With DFT (LDA), we obtain for monoclinic Cd3ZnS3Te [Pm] (remark: without LO-TO splitting) a highest Γ-point phonon frequency of 318 cm-1.

With MACE-MPA-0 (machine-learned potential), we obtain for tetragonal Mo-Rh compound Mo7Rh [P4/mmm] (remark: without LO-TO splitting) a highest Γ-point phonon frequency of 215 cm-1.

With PET-OMat-S (machine-learned potential), we obtain for orthorhombic Y-Cu-Sn compound Y2Cu2Sn [Cmmm] (remark: without LO-TO splitting) a highest Γ-point phonon frequency of 192 cm-1.

With hybrid DFT (HSE06), we obtain for W2B3 [Imm2] (remark: without LO-TO splitting) a highest Γ-point phonon frequency of 836 cm-1.

With hybrid DFT (HSE06), we obtain for hexagonal Nb2ZnC (niobium zinc carbide) [P63/mmc] (under biaxial strain of +2% in the (10-10) plane) (remark: without LO-TO splitting) a highest Γ-point phonon frequency of 686 cm-1.

Calculations on tetragonal BaMgBiH (barium magnesium bismuth hydride) [P4/nmm] with DFT (LDA) (remark: without LO-TO splitting) yield a highest Γ-point phonon frequency of 777 cm-1.

Calculations on monoclinic Zn-Pd-Ag compound Zn3PdAg [C2/c] (7.5 GPa) with PET-OMAD-S (machine-learned potential) (remark: without LO-TO splitting) yield a highest Γ-point phonon frequency of 250 cm-1.

Calculations on InSiTe3 [P-31m] with rVV10 (remark: without LO-TO splitting) yield a highest Γ-point phonon frequency of 455 cm-1.

With PET-OMat-S (machine-learned potential), we obtain for BaAgSn3 [I4mm] (remark: without LO-TO splitting) a highest Γ-point phonon frequency of 154 cm-1.

Calculations on monoclinic In2GaAlP3Sb [Cm] (under biaxial strain of -1% in the (001) plane) with PET-OMAD-S (machine-learned potential) (remark: without LO-TO splitting) yield a highest Γ-point phonon frequency of 388 cm-1.

Calculations on tetragonal InB3As4 [P-4m2] with DFT (LDA) (remark: without LO-TO splitting) yield a highest Γ-point phonon frequency of 671 cm-1.

Calculations on InGa3P2As2 [Cm] with GFN1-xTB (tight binding) (remark: without LO-TO splitting) yield a highest Γ-point phonon frequency of 339 cm-1.

Calculations on L12 VIr3 (uniaxial [001] strain of +3%, laterally clamped) with DFT-PBEsol (remark: without LO-TO splitting) yield a highest Γ-point phonon frequency of 177 cm-1.

Calculations on black orthorhombic cesium lead triiodide (+1% biaxial strain in (001), no Poisson relaxation) with DFT (r2SCAN) (remark: without LO-TO splitting) yield a highest Γ-point phonon frequency of 114 cm-1.

Calculations on trigonal silver indium selenide (AgInSe2) [P3m1] with PET-OMat-S (machine-learned potential) (remark: without LO-TO splitting) yield a highest Γ-point phonon frequency of 204 cm-1. When AgInSe2 (I-42d) is measured, the highest zone-centre phonon is 219 cm⁻¹ (single crystal, polarised far-infrared reflectivity at room temperature).

Calculations on tetragonal Nb-Mo compound Nb7Mo [P4/mmm] with PET-OMat-S (machine-learned potential) (remark: without LO-TO splitting) yield a highest Γ-point phonon frequency of 229 cm-1.